Computed values

| compound | symmetry | case | method | calculated bandgap energy [eV] | experimental value |
|---|---|---|---|---|---|
| AuO₂F₆ | No. 2 | pressure: 4.5 GPa | rev-vdW-DF2 | 0.00 | - |
| epsilon-Fe2N-type tungsten semicarbide | - | (0001) in-plane biaxial strain of -2.25%, no out-of-plane cell relaxation | WC | 0.00 | unstrained W2C (orthorhombic, Pbcn): band gap = 0 eV (metallic, no gap) |
| NaMgAs | No. 129 | pressure: 2 GPa | DFT-PBEsol | 1.20 | - |
| ordered Si₀.₅Ge₀.₅O₂ | No. 65 | keeping the TiGeO₄ lattice | SCAN | 1.92 | - |
| monoclinic hafnium dioxide | No. 14 | -1.5% axial strain in the [100] direction | TPSS | 4.05 | unstrained HfO2 (monoclinic, P21/c): band gap = 5.8 eV |
| BAl₅As₆ | No. 25 | - | HSE06@PBE | 1.60 | - |
| ordered Hf₀.₅Zr₀.₅O₂ | No. 166 | pressure: 6 GPa | HSE03 | 4.90 | - |
| ordered CdS₀.₅Se₀.₅ | No. 8 | - | DFT-r2SCAN | 1.19 | - |
| HfSiC2 | R3m | +1.5% uniaxial strain along [1-100] | HSE06@PBE | 1.97 | - |
| Mo4S5Se3 | Pm | - | PBE+D3(BJ) | 0.71 | - |
| BeO | P42/mnm | -1% biaxial strain in the (001) plane | DFT-PBEsol | 7.16 | unstrained BeO (P63mc): band gap = 10.4 eV |
| CuPt-ordered InGaAs2 | R3m | - | DFT-HSE06 | 0.21 | Ga0.5In0.5As (alloy, F-43m): band gap = 0.75 eV |
| ordered ZnS₀.₆₂₅Se₀.₃₇₅ | No. 156 | - | DFT-PBEsol | 1.38 | - |
| Zn5S3Se2 | Cm | - | WC | 1.41 | - |
| ordered Hf₀.₅Zr₀.₅C | No. 166 | - | SCAN | 0.00 | - |
| Ga2AlP3 | P3m1 | - | PBE0@PBE | 2.87 | - |
| Ti₂TaAlRu₄ | No. 123 | - | DFT-PBE | 0.00 | - |
| CaZnO₂ | No. 156 | - | DFT-PBEsol | 1.61 | - |
| cubic zirconium oxide | No. 225 | pressure: 7.5 GPa | HSE06@PBE | 5.41 | ZrO2 (cubic fluorite, Fm-3m) at ambient pressure: band gap = 5.8 eV (indirect) |
| Zn₂In₂O₅ | - | 2D form | HSE06@PBE | 2.90 | - |
| Sc2Ge2Se2S3 | P3m1 | - | DFT (LDA) | 0.81 | - |
| manganese disulfide | No. 58 | +1.5% axial strain in the [100] direction | DFT-r2SCAN | 0.00 | unstrained MnS2 (Pa-3): band gap = 2.0 eV (approximate value quoted from Zhou et al.) |
| Al₃P₂Sb | No. 156 | - | AM05 | 0.29 | - |
| Sr2CuTeO6 | I4/m | +2.4% biaxial strain in the (001) plane | PBE+D3 | 0.62 | - |
| ordered Hf₁.₅Zr₀.₅CN | No. 6 | +1% axial strain in the [001] direction | DFT-PBEsol | 0.00 | - |
| alpha-quartz SiO2 | P3221 | at 6 GPa | PBE0+D4 | 8.86 | SiO2 (quartz, P3121) at ambient pressure: band gap = 9.0 eV (approximate) |
| 4H-ZnS | P63mc | started as P63mc | DFT-PBE | 2.00 | band gap = 3.85 eV (4H) |
| FeTaO₂Se₂ | No. 10 | +0.75% axial strain in the [001] direction | AM05 | 0.00 | - |
| sodium yttrium fluoride | No. 166 | +1% axial strain in the [0001] direction | DFT-PBE | 6.77 | - |
| Au2O3 | Fdd2 | +2.4% uniaxial strain along [001] | DFT-r2SCAN | 1.26 | - |
| ordered Ga₀.₅Al₀.₅As₀.₅Sb₀.₅ | No. 156 | -1.6% axial strain in the [0001] direction | HSE06@PBE | 0.73 | - |
| magnesia | - | (111) plane strained biaxially by +4.5% | HSE06@PBE | 5.48 | unstrained MgO (Fm-3m): band gap = 7.8 eV (direct) |